1. Ga2NP in R3m, rhombohedral, under biaxial strain of -3% in the (0001) plane: PBEsol volume 15 Å³ per atom
2. BaCuSn3 in I4mm: LDA volume 25 Å³ per atom
3. ScAlN2 in P4/mmm, +3.6% biaxial strain in the (001) plane: LDA volume 10 Å³ per atom
4. AlNbO4 in P2/c, monoclinic: HISS volume 10 Å³ per atom
5. Fe5Ir in Cmmm, orthorhombic: PBEsol volume 12 Å³ per atom
6. CsRbLi2Te2 in P4mm, tetragonal: AM05 volume 34 Å³ per atom
7. TaNi in P4/nmm, tetragonal: LDA volume 14 Å³ per atom
8. Ni2Ag2SnSb in P4mm, tetragonal: HISS+SOC volume 17 Å³ per atom
9. HfNiCuIn in F-43m, cubic, under biaxial strain of -2% in the (001) plane: PET-OMat-S (machine-learned potential) volume 16 Å³ per atom
10. GeO in P213, cubic: LDA volume 14 Å³ per atom
11. Pt4NbV3 in I4/mmm, tetragonal: PET-MAD-S 1.6 (machine-learned potential) volume 15 Å³ per atom
12. CaWO4 in I41/a, +1% uniaxial strain along [001]: HSE06 volume 13 Å³ per atom; vs expt.: unstrained CaWO4 (I41/a): volume 13.03 Å³/atom (diffraction)
13. PbNbP2O8 in C2/m: HISS volume 14 Å³ per atom
14. InAlN2 in Pmn21, orthorhombic: vdW-DF3-opt2 volume 13 Å³ per atom
15. MgAu2Al in Fm-3m, cubic: r2SCAN volume 17 Å³ per atom
16. SrCa2Zn2Ga2 in R-3m, rhombohedral: r2SCAN volume 26 Å³ per atom
17. Sn3TaC in Pm-3m, cubic: TM volume 19 Å³ per atom
18. WMo2S5Te in P3m1, trigonal, under biaxial strain of -0.5% in the (0001) plane: GFN1-xTB (tight binding) (remark: doubtful: it relaxed to a cell whose proportions differ from the given one's by over 8%) volume 17 Å³ per atom
19. Co4Al3Ge in P4/mmm: r2SCAN volume 11 Å³ per atom
20. MgNb2Ni3 in P4/mmm, tetragonal, under biaxial strain of -1.6% in the (001) plane: HSEsol volume 13 Å³ per atom
21. AuIn3As2Te2 in P-4m2, at 2 GPa: PBEsol+D4 volume 29 Å³ per atom
22. K2NaIrH6 in Fm-3m, cubic, under biaxial strain of +0.8% in the (110) plane: OFR2 volume 13 Å³ per atom
23. RuPdGe2 in P4/mmm, tetragonal: r²SCAN-L volume 15 Å³ per atom
24. Mg3ZnO4 in Pm-3m, cubic: PBEsol volume 9 Å³ per atom